1. Fr4IrO4 in C2/m, neutral francium vacancy defect (4-fold site), 36-atom cell: hybrid DFT (HSE06) (remark: not the ground state) computed widest gap near the Fermi level 1.021 eV, net spin moment of the cell 11 μB, largest spin moment on one atom 1.714 μB
2. Ba2LaRuO6 in R-3, bromine on the oxygen site, 1 in 18: DFT-PBEsol (remark: not the ground state) computed widest gap near the Fermi level 0.957 eV, computed gap between filled and empty levels 0.000 eV
3. VAl4O7 in Cmcm: r²SCAN0 (remark: doubtful) computed widest gap near the Fermi level 3.594 eV
4. barytocalcite BaCaC2O6: hybrid DFT (HSE06) computed widest gap near the Fermi level 6.720 eV, computed gap between filled and empty levels 6.720 eV
5. RbGaF3 in P1: LC-ωPBE computed widest gap near the Fermi level 11.45 eV, computed gap between filled and empty levels 11.45 eV
6. zircon-type ScVO4 in I41/amd, Cu substituting for V, 1 in 8: optB88-vdW computed widest gap near the Fermi level 2.180 eV, computed gap between filled and empty levels 0.319 eV [lab value: undoped ScVO4 (I41/amd): optical gap = 3.49 eV (77 K, lowest band of the luminescence excitation spectrum)]
7. CuAlTe2 in I-42d, Fe substituting for Cu, 1 in 8: DFT (r2SCAN) computed widest gap near the Fermi level 1.005 eV, computed gap between filled and empty levels 1.005 eV [lab value: undoped CuAlTe2 (I-42d): band gap = 2.06 eV]
8. AgPbSeF in P4/nmm: hybrid DFT (HSE06) computed widest gap near the Fermi level 1.970 eV, computed gap between filled and empty levels 1.970 eV